Simulation summary

| compound | symmetry | case | theory | remark | result | measured |
|---|---|---|---|---|---|---|
| ordered W0.75Mo0.25S2 | #44 | 8 GPa | DFT (LDA) | doubtful | mean electron effective mass 0.41 electron masses | - |
| CaAuAs (calcium gold arsenide) | #187 | uniaxial [1-100] strain of +1.2% | PBEsol+D3(BJ) | - | density of states within about 0.2 eV of the Fermi level 0.314 states/eV per atom; mean Fermi velocity 4.708 10⁵ m/s; energy relative to the unstrained cell 1.076 meV/atom; uniaxial stress, positive in tension 1.318 GPa | - |
| Ag2MoTe4 (silver molybdenum telluride) | #121 | - | rev-vdW-DF2 | - | formation energy 0.0 eV per atom | - |
| Nb-Ta-V-Al compound Nb2TaV2Al | #12 | under +1.5% shear between [001] and [010] | DFT-PBEsol | - | calculated band gap 0.0 eV | - |
| OsInO4 (osmium indium oxide) | #14 | - | DFT-PBEsol | - | density of states within about 0.4 eV of the Fermi level 0.593 states/eV per atom; spin polarisation near the Fermi level -3.90 %; largest spin moment on one atom 0.281 μB | - |
| Y2Pt5Si2 (yttrium platinum silicide) | #123 | - | rev-vdW-DF2 | - | volume 17 Å³ per atom | - |
| ordered WS0.75Se1.25 | #6 | (001) biaxial strain, ε = -0.8% | GFN1-xTB (tight binding) | doubtful: it relaxed to a cell whose proportions differ from the given one's by over 8% | hole mass (harmonic mean over directions) 0.772 m_e; energy relative to the unstrained cell 1.576 meV/atom; mean in-plane stress, positive in tension -1.776 GPa | - |
| RuP4 | C2221 | - | DFT-PBEsol | - | volume 15 Å³ per atom | RuP4 (P-1): volume = 15.44 Å³/atom (diffraction) |
| BiGd4N4Sb | #123 | in the Gd4BiSbO4 lattice | MACE-MPA-0 (machine-learned potential) | - | shear modulus (Hill average) 12.68 GPa; Young's modulus (Hill average) 35.33 GPa; elastic constant C11 66.41 GPa; elastic constant C12 45.12 GPa; elastic constant C13 52.16 GPa; elastic constant C33 69.67 GPa | - |
| CaMgMn4O10 (calcium magnesium manganese oxide) | #38 | - | r2SCAN+rVV10 | not the ground state | net magnetic moment 0.8 μB per atom | - |
| Ba2LaTaO6 (barium lanthanum tantalum oxide) | #14 | under +2.25% shear between [001] and [010] | DFT-r2SCAN | doubtful | mean electron effective mass 0.80 electron masses | - |
| B1 strontium oxide | - | (110) biaxial strain, ε = +3% | optB86b-vdW | - | mean electron effective mass 0.52 electron masses | unstrained SrO (Fm-3m): electron mass = 0.77 m_e (polaron, Hall mobility) |
| CSc2SiY | #123 | - | DFT-r2SCAN | - | calculated band gap 0.0 eV | - |
| gallium antimonide | - | in the InSb lattice | DFT-r2SCAN | doubtful | Poisson's ratio (Hill average) 0.015 | unstrained GaSb (zincblende, F-43m): Poisson's ratio = 0.31 |
| Ag2CdSe2SiTe2 | #42 | - | PET-OMAD-S (machine-learned potential) | - | shear modulus (Hill average) 13.84 GPa; Young's modulus (Hill average) 38.01 GPa; Poisson's ratio (Hill average) 0.373; longitudinal speed of sound in a polycrystal 3.446 km/s; transverse speed of sound in a polycrystal 1.551 km/s; elastic Debye temperature 172.0 K | - |
| Co-Ag-Cu compound CoAg2Cu2 | #139 | (001) in-plane biaxial strain of +2%, no out-of-plane cell relaxation | DFT-HSE06 | - | net magnetic moment 0.4 μB per atom | - |
| CN2OS2 | #19 | - | SOGGA | doubtful: it includes the strain energy of another functional's geometry | formation energy 0.2 eV per atom | - |
| Cd4Se5TeZn2 | #156 | - | Stillinger-Weber (force field) | - | volume 27 Å³ per atom | - |
| C4H4TlI3N2 | #2 | - | DFT (LDA) | doubtful | hole mass (harmonic mean over directions) 3.135 m_e | - |
| Na-Li-Ac-Bi compound NaLi2AcBi2 | #164 | - | PET-OMat-S (machine-learned potential) | - | bulk modulus 32 GPa | - |
| K2SnI6 (potassium tin iodide) | #128 | - | DFT-r2SCAN | - | mean electron effective mass 0.39 electron masses | - |
| C16H6F4N2O2 | #14 | 6 GPa | HSE06+D3(BJ) | doubtful: the cell isn't fully relaxed | calculated band gap 1.6 eV | - |
| B4N3P | #38 | - | DFT-PBEsol | - | formation energy -0.6 eV per atom | - |
| IrNi5CuPd | Immm | - | MACE-MPA-0 (machine-learned potential) | - | shear modulus (Hill average) 93.66 GPa; Young's modulus (Hill average) 244.4 GPa; Poisson's ratio (Hill average) 0.305; longitudinal speed of sound in a polycrystal 5.458 km/s; transverse speed of sound in a polycrystal 2.893 km/s; elastic Debye temperature 418.6 K | - |